| formula | symmetry | system | observed | functional | remark | result |
|---|---|---|---|---|---|---|
| Ge2Sb2SeTe4 | Cm, #8 | cadmium-on-antimony substitution (CdSb) (next to 2 Se and 4 Te), substituted fraction x = 1/8 | - | LDA | doubtful: it includes the strain energy of another functional's geometry | substitutional energy -0.2 eV |
| MoZnN2(11-20) slab | P6_3mc, #186 | slab thickness = 5.8 Å | - | r²SCAN+SOC | - | surface formation energy 2.6 J/m2 |
| SnAgBaNaSe4 | I-4, #82 | lead-on-sodium substitution (PbNa), substituted fraction x = 1/4 | - | HSE | doubtful: it includes the strain energy of another functional's geometry | substitutional energy 2.7 eV |
| scheelite-type RuKO4 | - | - | ordered moment = 0.57 μB (for Ru, 3.5 K, neutron powder diffraction) | HSE | - | max. atomic spin moment m_s 0.446 μ_B |